Simulation summary

CuAu-ordered copper thiogallate (P-4m2) | HSE06 | calculated minimum direct band gap 1.74 eV | mass density 4.33 g/cm3 | signed distance to the hull of all other phases (positive above) 12 meV atom⁻¹ [experiment: CuGaS2 (chalcopyrite, I-42d): band gap = 2.5 eV (298 K); CuGaS2 (gallite, I-42d): density = 4.35 g/cm³ (calculated from X-ray cell)]
monoclinic CsAs3O5 (P21/c) | r2SCAN+rVV10 | mass density 4.20 g/cm3 | cohesive energy (E_coh) 4.16 eV per atom
tetragonal Li3AgCr2O8 (P-4) | an optimally tuned hybrid (PBE-based, with a spin-orbit correction) | calculated direct–fundamental bandgap difference (optimally tuned hybrid functional) 0.11 eV
BiScMoO6 (Pca21) | r²SCAN | total (electronic + ionic) dielectric constant 22.8
tetragonal BaNH (barium imide) (I4mm) | HSE06, on the structure from r2SCAN, of the electrons alone, at long wavelengths | refractive index n (HSE06) 2.057 | optical birefringence from the HSE06 hybrid functional 0.075
rock-salt LaN (Fm-3m) | r²SCAN | mass density 6.80 g/cm3 | cohesive energy (E_coh) 5.88 eV per atom [experiment: density = 6.9 g/cm³ (cubic, theoretical), cohesive energy = 1205 kJ/mol (heats of formation)]
monoclinic Rb4ThO4 (C2/m), temperature: 300 | Boltzmann equation in PET-OMat, on a structure that the potential relaxed and DFT didn't | MLIP-BTE ⟨κ_lat⟩ at room temperature 1.59 W/m·K | largest eigenvalue of the κl tensor at room temperature (MLIP + BTE) 2.81 W/m·K | κL along the lowest-κ direction at room temperature (MLIP, BTE) 0.81 W/m·K | max/min LTC anisotropy at room temperature (MLIP-BTE) 3.49 | average lattice thermal conductivity without isotope scattering at room temperature from the Boltzmann transport equation with a machine-learned interatomic potential 1.59 W/m·K | MLIP-BTE average phonon linewidth normalized by frequency at room temperature 4.7 %
layered perovskite lanthanum dititanate (P21) | r²SCAN | mass density 5.76 g/cm3 | signed distance to the hull of all other phases (positive above) -27 meV atom⁻¹ | cohesive energy (E_coh) 7.01 eV per atom [experiment: density = 5.6 g/cm³]
orthorhombic K3SbS4 (potassium tetrathioantimonate) (Fmm2) | r2SCAN+rVV10 | average volume per atom 28.2 Å^3/atom [experiment: K3SbS4 (Cmc21): volume = 29.12 Å³/atom (diffraction)]
tetragonal Na5Ba2O (I-4m2) | r2SCAN+rVV10 | average volume per atom 38.7 Å^3/atom
rhombohedral AgZnScSe3 (R3m) | r²SCAN | average volume per atom 24.4 Å^3/atom
orthorhombic RbPH2S4 (Fdd2) | r2SCAN+rVV10 | E_f -0.54 eV per atom
orthorhombic AcScSe2S (Cmcm) | r²SCAN | magnetization M 0.00 Bohr magnetons per atom
hexagonal Ba2MgCl6 (P-62m) | r2SCAN+rVV10 | lowest Γ-point optical vibrational wavenumber 54 cm-1 | max. Gamma-point phonon frequency (incl. LO/TO splitting) 261 cm-1 | mean infrared-active phonon frequency 72 cm-1
ScFeGa5 (P4/mmm) | r²SCAN | maximum on-site magnetic moment 1.98 μ_B | saturation magnetic polarisation Js 0.00 T | magnitude of the spin polarization at the Fermi level 0.0 % | energetic preference for ferromagnetism over the lowest-lying alternative ordering -202 meV per magnetic atom
tetragonal HgZrV2O8 (I-4) | r²SCAN | magnetization M 0.00 Bohr magnetons per atom